First-principles data

formula & space group & observed & method & average volume per atom [Å³ per atom] \\
\hline
CaF₆SnZn & P312 & - & r²SCAN & 15 \\
Cl₈InPuSn₂ & P1̄ & - & r2SCAN+rVV10 & 30 \\
TlNiAtO6 & P312 & - & r2SCAN+U & 13 \\
Fr3InAs2 & Ibam & - & r2SCAN+rVV10 & 42 \\
C₄₄H₂₆ & P1̄ & volume = 9.60 Å³/atom (296 K, diffraction) & r2SCAN+rVV10 & 9 \\
Sr3GeS4 & Pmmm & - & r2SCAN+rVV10 & 26 \\
As₂Rh₃Y & C2/m & - & r²SCAN & 17 \\
CaCoCuGe₂ & I4̄m2 & - & r²SCAN & 17 \\
Rh₄SnY & F4̄3m & - & r²SCAN & 17 \\
In₄PdPt₃ & R3 & - & r²SCAN & 18 \\
Bi₂ClF₅ & Immm & - & r²SCAN & 16 \\
ZrMnFe & Amm2 & - & r²SCAN & 16 \\
CH₄CsN₃ & Pnma & - & r2SCAN+rVV10 & 11 \\
Ag₃Au₈Sr₃ & Immm & - & r²SCAN & 22 \\
Ag₂O₇Ru₂ & Fd3̄m & - & r²SCAN & 12 \\
anti-ThCr2Si2-type Er2BiO2 & I4/mmm & - & r²SCAN & 19 \\
Cl₈In₂PbU & P2/m & - & r2SCAN+rVV10 & 31 \\
Ag₆F₈Rh & R3̄m & - & r²SCAN & 14 \\
GeY₂Zn₃ & Pmm2 & - & r²SCAN & 20 \\
C₁₃H₁₆N₂O₉ & P2₁ & - & r2SCAN+rVV10 & 9 \\
Br₅NdY & P2₁/m & - & r2SCAN+rVV10 & 30 \\
RaBi2O6 & P-31m & - & r²SCAN & 18 \\
AgYZn₁₁ & C2/m & - & r²SCAN & 15 \\
Al₃Pd₂Sm & P6/mmm & volume = 17.76 Å³/atom (diffraction) & r²SCAN & 18 \\